Simulation summary

compound	symmetry	system	functional	remark	result	experiment
D023 ZrAl3	I4/mmm	W substituting for Zr, 12.5% W	r2SCAN	-	density of states within about 0.4 eV of the Fermi level 0.283 states/eV per atom	-
cubic ordered Mo₃Ga₀.₅Al₀.₅	Pm3̄, No. 200	cadmium dopant on a gallium site, 1 in 4	PBE	doubtful: it includes the strain energy of another functional's geometry	substitution energy 2.1 eV	-
cubic ZrCu₂Cd	Fm3̄m, No. 225	gold dopant on a copper site, 1 in 16	PET-MAD-S 1.6 (machine-learned potential)	-	substitution energy -0.4 eV	-
SiP2	Pbam	sheet, 2 layers	PBE+D3(BJ)	-	computed smallest direct gap 0.991 eV	bulk SiP2 (Pbam): optical gap 1.89 eV (300 K, optical absorption)